{"compound": "Ta3W4Ag", "space_group": "Pm", "system": "at 15 GPa", "method": "WC", "DOS within ~0.2 eV of EF [states/eV per atom]": 0.676}
{"compound": "Al₂PAs", "space_group": "R3m", "method": "PBEsol", "cell volume per atom [A^3/atom]": 21.7}
{"compound": "TiVO4", "space_group": "P21/c", "system": "-1.5% biaxial strain in the (001) plane, other dimensions held", "method": "r²SCAN", "average distance from each atom to its closest neighbor [angstrom]": 1.896, "shortest O nearest-neighbour distance [angstrom]": 1.872, "longest O–neighbour distance in the first coordination sphere [angstrom]": 1.962}
{"compound": "ZrTiO₄", "space_group": "P4/nbm", "method": "PBE", "remark": "doubtful", "hole effective mass (harmonic mean over directions) [m_e]": 2.779}
{"compound": "rock-salt RbBr", "space_group": "Fm-3m", "system": "+1% biaxial strain in the (001) plane", "method": "PBE+D3(BJ)", "average electron effective mass [m_e]": 0.38}
{"compound": "Hf₄ZrCN₄", "space_group": "Imm2", "system": "under biaxial strain of -2.4% in the (001) plane", "method": "PBEsol", "DOS within ~0.2 eV of EF [states/eV per atom]": 0.269, "strain energy [meV atom⁻¹]": 25.16, "mean in-plane normal stress in the tension-positive convention [GPa]": -14.73}
{"compound": "In₄NP₂As", "space_group": "Amm2", "system": "under 8 GPa pressure", "method": "PET-OMat-S (machine-learned potential)", "cell volume per atom [A^3/atom]": 22.0}
{"compound": "ThB2C", "space_group": "R-3m", "method": "r²SCAN", "cell volume per atom [A^3/atom]": 12.4}
{"compound": "B1 SiC", "system": "under biaxial strain of +2% in the (001) plane", "method": "PBEsol", "DOS within ~0.2 eV of EF [states/eV per atom]": 0.153, "average band velocity magnitude at EF [10⁵ m/s]": 5.085, "strain energy [meV atom⁻¹]": 8.434, "mean in-plane normal stress in the tension-positive convention [GPa]": 8.423}
{"compound": "B1 PbSe", "system": "starting from the halite prototype", "method": "GFN1-xTB (tight binding)", "cell volume per atom [A^3/atom]": 26.0, "observed": "volume = 28.45 Å³/atom (120 K, diffraction)"}
{"compound": "Sn₃PbO₄", "system": "two-dimensional structure", "method": "PBEsol", "remark": "doubtful", "electron affinity (EA) [eV]": 2.72}
{"compound": "Al₃B₂P₃Sb₂", "space_group": "R3m", "system": "under 4 GPa pressure", "method": "PBE", "cell volume per atom [A^3/atom]": 19.1}